trisilver arsenide (No. 185), +4.5% (0001) biaxial strain, out-of-plane dimension fixed
functional: PET-OMAD-S (machine-learned potential)
E_strain: 38.01 meV atom⁻¹
avg. in-plane stress (+ = tension): 6.717 GPa

PdCuAuSn (No. 25)
functional: DFT-PBEsol
mean atomic volume: 16.1 Å³/atom

lunar caustic (No. 160)
functional: DFT-PBE
calculated minimum vertical band gap: 2.256 eV

BaSnHf2O6 (No. 123), at p = 2 GPa
functional: hybrid DFT (HSE06)
calculated minimum vertical band gap: 4.238 eV

Sn2GeSiO6 (No. 146)
functional: DFT-PBEsol
calculated minimum vertical band gap: 3.012 eV

silicon ditelluride, nanosheet
functional: DFT-PBE
formation energy per atom: 0.06 eV atom⁻¹

CdZn4S4Se (No. 160), +1.5% equibiaxial strain in (0001)
functional: DFT-PBE
effective mass of electrons: 0.15 m_0

PbGe (No. 216)
functional: DFT (r2SCAN)
remark: without LO-TO splitting
highest phonon wavenumber at q = 0 (without LO–TO splitting): 186 cm-1

LuFe6Ge3Si3 (P-6m2), +2.4% uniaxial strain along [0001], other dimensions held
functional: MS2
near-Fermi-level density of states (DOS, window half-width ≈ 0.4 eV): 0.501 states/eV per atom
spin polarisation near the Fermi level: -26.07 %
maximum local spin moment: 1.501 μB

ZrSeTe, nanosheet
functional: DFT-PBE
mean distance to the closest neighbouring atom: 2.783 angstrom
geometric thickness (center to center of the outermost atoms): 3.535 angstrom
length of lattice vector a: 3.807 angstrom
avg. NN distance at the Zr site (6 neighbors): 2.825 angstrom

TlInAsBr (Fmmm), -1.5% biaxial strain in the (001) plane
functional: DFT-PBE
mean atomic volume: 30.8 Å³/atom

BaAl2SnO6 (No. 121)
functional: SevenNet-0 (machine-learned potential)
lowest optical-branch frequency at the BZ center (negative for an imaginary mode): -188.5 cm-1

AgScSe2 (No. 141), uniaxial strain ∥ [110]: +2%
functional: DFT-PBE
E_strain: 1.542 meV atom⁻¹
uniaxial stress (tension positive): 1.114 GPa

MoReS4 (No. 187)
functional: DFT (r2SCAN)
near-Fermi-level density of states (DOS, window half-width ≈ 0.2 eV): 0.561 states/eV per atom

Cr3Fe3Sn2 (No. 38)
functional: DFT-PBE
calculated band gap E_g: 0.00 eV

LiMgP (No. 129)
functional: DFT-PBE
lowest optical-branch frequency at the BZ center (negative for an imaginary mode): -107.1 cm-1

tungsten(IV) telluride (No. 31), -1.2% equibiaxial strain in (001)
functional: r2SCAN+D3(BJ)
maximum distance from Te to its first-shell neighbors: 2.807 angstrom
strain along the (001) plane normal: 1.157 %

Na2AlInSi4O12 (C2), +1.2% biaxial strain in the (001) plane
functional: PET-MAD-S 1.6 (machine-learned potential)
E_strain: 2.161 meV atom⁻¹
avg. in-plane stress (+ = tension): 2.530 GPa

HgGaSSe (No. 160)
functional: r2SCAN+D3(BJ)
near-Fermi-level density of states (DOS, window half-width ≈ 0.2 eV): 0.544 states/eV per atom

Co3PdCu2 (P3m1)
functional: DFT-PBE
net magnetization: 0.89 μB per atom

ZrSi2N4 (No. 122)
functional: DFT-PBE
remark: without LO-TO splitting
highest phonon wavenumber at q = 0 (without LO–TO splitting): 881 cm-1

hafnium silicon selenide (No. 129)
functional: PBE+D3(BJ)
calculated band gap E_g: 0.00 eV

GeSiO4 (P21)
functional: DFT-PBE
effective mass of electrons: 0.59 m_0

ZnCdO2 (No. 123), +3.6% (100) biaxial strain, out-of-plane dimension fixed
functional: DFT-PBEsol
calculated band gap E_g: 0.00 eV

In2SeS, nanosheet, uniaxial strain ε_xx = +1.2%, x ∥ shortest lattice vector
functional: DFT-PBE
remark: doubtful
IP: 6.13 eV

ScBi2AlO6 (No. 44)
functional: DFT-PBE
ρ_calc: 7.407 g/cm3
mean distance to the closest neighbouring atom: 2.055 angstrom
length of lattice vector a: 3.255 angstrom
b-axis lattice constant: 11.60 angstrom
unit-cell parameter c: 6.958 angstrom
avg. NN distance at the Bi site (4 neighbors): 2.312 angstrom

B1 indium mononitride, cell parameters taken from HfN
functional: optB88-vdW
calculated minimum vertical band gap: 1.689 eV
observed: unstrained InN (wurtzite, P63mc): band gap 0.67 eV (300 K)

KCoO2 (No. 67)
functional: PET-OMat-S (machine-learned potential)
mean atomic volume: 14.9 Å³/atom
observed: KCoO2 (P4/nmm): volume 14.36 Å³/atom (diffraction)

alpha-quartz GeO2 (P3121)
functional: rigid-ion Morse (force field)
mean atomic volume: 16.6 Å³/atom
observed: volume 13.54 Å³/atom (298 K, diffraction)

InGaAl2N4 (No. 82), uniaxial strain ∥ [100]: +2.4%
functional: DFT (LDA)
mean atomic volume: 11.6 Å³/atom

β-tungsten monoboride, uniaxial ε_[001] = +1.5%, ε_⊥ = 0
functional: DFT (r2SCAN)
mean distance to the closest neighbouring atom: 2.113 angstrom
min. B–1NN distance: 1.889 angstrom
maximum distance from B to its first-shell neighbors: 1.889 angstrom

Au3Ag2In2Sb3 (No. 12), cell parameters taken from Au3Ag2In2Bi3
functional: DFT-PBE
near-Fermi-level density of states (DOS, window half-width ≈ 0.2 eV): 0.454 states/eV per atom